Simulation summary

Task: estimate the DFT (PBE) result for MnFe2Ni3 in Pmma (+0.75% uniaxial strain along [001]).
Answer: magnetic moment 1.58 μB per atom

Q: What does optB88-vdW give for h-boron nitride (ε_biax = -1% in the (0001) plane) (remark: doubtful)?
A: The hole mass (harmonic mean over directions) is 1.110 m_e.

Task: estimate the r2SCAN+rVV10 result for Ta₂Nb₃VN₆ in P3m1 (ordered, space group P3m1, 0% unlike pairs) (remark: doubtful: it includes the strain energy of another functional's geometry).
Answer: energy relative to the P3m1 order with 10% unlike pairs 1.299 meV/atom

Task: estimate the CHGNet 0.3.0 (machine-learned potential) result for PbCo₂TiO₆ in R3.
Answer: elastic constant C11 151.8 GPa, elastic constant C12 112.4 GPa, elastic constant C13 70.73 GPa, elastic constant C33 122.5 GPa and elastic constant C44 12.39 GPa

Task: estimate the r2SCAN meta-GGA result for tin in R3̄.
Answer: volume 31.4 Å³ per atom
When Sn (I41/amd) is measured, the volume is 27.05 Å³/atom (diffraction).

Q: What does r2SCAN meta-GGA give for Ni₅Ge₃ in C2/c (at a pressure of 20 GPa)?
A: The volume is 11.1 Å³ per atom.

Task: estimate the MACE-MPA-0 (machine-learned potential) result for Sn₂SrCaNb₄O₁₂ in I4/mmm.
Answer: volume 13.6 Å³ per atom

Task: estimate the DFT-LDA result for NiIn₃ in Pm3̄m.
Answer: formation energy 0.20 eV per atom

Q: What does HSE06 hybrid DFT give for a sheet of YTeI?
A: The calculated smallest direct gap is 3.219 eV.

Q: What does PBEsol+D3(BJ) give for NaInF4 in R-3m?
A: The volume is 12.4 Å³ per atom.

Q: What does HSE06@PBE give for KAs₄O₆Br in P6/mmm?
A: The calculated smallest direct gap is 4.250 eV.

Task: estimate the GFN1-xTB (tight binding) result for Ga₃AlN₄ in P3m1 (ε_[0001] = -1.6%, uniaxial).
Answer: volume 12.7 Å³ per atom

Task: estimate the DFT (PBEsol) result for thortveitite-type zinc pyrovanadate (ε_[100] = -3.6%, uniaxial).
Answer: electron effective mass 1.39 electron masses

Q: What does revPBE give for CaCdNi₄O₈ in F4̄3m?
A: The density of states within about 0.4 eV of the Fermi level is 0.504 states/eV per atom, the spin polarisation near the Fermi level is 79.65 % and the largest spin moment on one atom is 0.739 μB.

Q: What does MS2 give for potassium telluride in Fm3̄m?
A: The volume is 45.1 Å³ per atom.
As measured, K2Te (Fm-3m) has a volume of 45.15 Å³/atom (diffraction).

Q: What does DFT (PBEsol) give for La₂ScAlO₆ in I4/m?
A: The hole mass (harmonic mean over directions) is 1.019 m_e.

Q: What does optB88-vdW give for ZnFeNiO₄ in Imma (ε_biax = +1% in the (100) plane)?
A: The density of states within about 0.4 eV of the Fermi level is 0.470 states/eV per atom and the largest spin moment on one atom is 1.360 μB.

Q: What does DFT (PBEsol) give for MoTiV₂O₈ in Cm?
A: The mean distance from the Mo site to its 6 nearest neighbours is 1.965 Å.

Task: estimate the DFT (PBEsol) result for Cd2AsBr in P3m1 (+1% biaxial strain in the (0001) plane).
Answer: strain normal to the (0001) plane -0.854 %

Q: What does LDA+U give for Li3Fe3PdO8 in R-3m?
A: The largest spin moment on one atom is 4.223 μB.

Task: estimate the PBE+SOC result for bcc cesium.
Answer: density of states within about 0.2 eV of the Fermi level 0.917 states/eV per atom and mean Fermi velocity 6.824 10⁵ m/s

Task: estimate the DFT (PBEsol) result for Co₃PtSi₈ in Cmmm.
Answer: volume 13.2 Å³ per atom

Task: estimate the MACE-MPA-0+D3(BJ) (machine-learned potential) result for TiSiN₂O in Cc (remark: doubtful: it relaxed to a cell whose proportions differ from the given one's by over 8%; without LO-TO splitting).
Answer: highest zone-center phonon 929 cm⁻¹

Task: estimate the optB88-vdW result for Pd2Ni5 in Immm (on the lattice of Fe2Ni5).
Answer: density of states within about 0.2 eV of the Fermi level 1.551 states/eV per atom, spin polarisation near the Fermi level -73.51 % and largest spin moment on one atom 0.659 μB

Q: What does GLLB-SC give for zinc telluride in F4̄3m (ε_[001] = -1.6%, uniaxial)?
A: The calculated smallest direct gap is 1.716 eV.
In the lab, unstrained ZnTe (F-43m) shows a band gap of 2.3 eV (bulk).

Q: What does GFN1-xTB (tight binding) give for GeSi₄C₅ in R3m (at a pressure of 1 GPa)?
A: The volume is 12.1 Å³ per atom.

Q: What does DFT (PBE) give for OsFe₅Pt₂ in Cmmm?
A: The volume is 13.0 Å³ per atom.

Task: estimate the DFT-LDA result for molybdenum phosphide in P6̄m2 (at a pressure of 2.5 GPa).
Answer: density of states within about 0.2 eV of the Fermi level 0.365 states/eV per atom and mean Fermi velocity 6.555 10⁵ m/s

Q: What does HSEsol give for a 2D form of ScInSe₂Te?
A: The calculated smallest direct gap is 1.629 eV.

Task: estimate the DFT (PBEsol) result for Al3AsSb2 in P3m1 (remark: without LO-TO splitting).
Answer: highest zone-center phonon 354 cm⁻¹

Q: What does rigid-ion Morse (force field) give for GeSiO₄ in Cmmm (ε_[100] = +1.2%, uniaxial)?
A: The volume is 8.9 Å³ per atom.

Task: estimate the r2SCAN meta-GGA result for Li₄MnO₄ in Cmcm.
Answer: magnetic moment 0.33 μB per atom